First-principles data

When C5 Fe1 O5 (C2/c) at ambient pressure is measured, the volume is 16.01 Å³/atom (diffraction). When C5 Fe1 O5 [No. 15] (under 6 GPa) is calculated with r2SCAN+D3(BJ), the mean atomic volume is 12 Å³/atom.

We ran PET-OMAD-S (machine-learned potential) on La5 Pb3 Zn1 [No. 193] and found that its mean atomic volume is 31 Å³/atom.

When As2 In3 Sb1 [No. 164] (ε_[0001] = -1.2%, uniaxial) is calculated with DFT (r2SCAN), the mean atomic volume is 25 Å³/atom.

When Rh4 Si6 Y1 [No. 121] is calculated with DFT (r2SCAN), the mean atomic volume is 16 Å³/atom.

We ran EAM (force field) on Al5 Cu2 [No. 166] ((0001)-plane biaxial strain: -0.8%) and found that its mean atomic volume is 15 Å³/atom.

Experiment gives unstrained As2 Cu1 Tb1 (P4/nmm) a volume of 18.83 Å³/atom (293 K, diffraction). We ran SevenNet-l3i5 (machine-learned potential) on As2 Cu1 Tb1 [No. 129] ((001)-plane biaxial strain: +1.5%) and found that its mean atomic volume is 19 Å³/atom.

We ran DFT-PBEsol on Ag3 Be2 F7 [No. 139] (under 16 GPa) and found that its mean atomic volume is 9 Å³/atom.

Experiment gives unstrained V2O3 (R-3c) a volume of 9.86 Å³/atom (diffraction). We ran DFT-PBEsol on corundum-type V2O3 [R-3c] (+1% uniaxial strain along [11-20]) (remark: doubtful) and found that its mean atomic volume is 9 Å³/atom.

When Hf1 N2 O1 Zr1 [No. 107] is calculated with DFT-PBEsol, the mean atomic volume is 17 Å³/atom.

We ran rev-vdW-DF2 on Cu2VCl6 [R3] and found that its mean atomic volume is 21 Å³/atom.

We ran DFT (r2SCAN) on TlSe-type In0.5Ga0.5Te [No. 140] ((100)-plane biaxial strain: -3%) and found that its mean atomic volume is 30 Å³/atom.

We ran DFT-PBEsol on BeCdHgSe3 [Cm] and found that its mean atomic volume is 24 Å³/atom.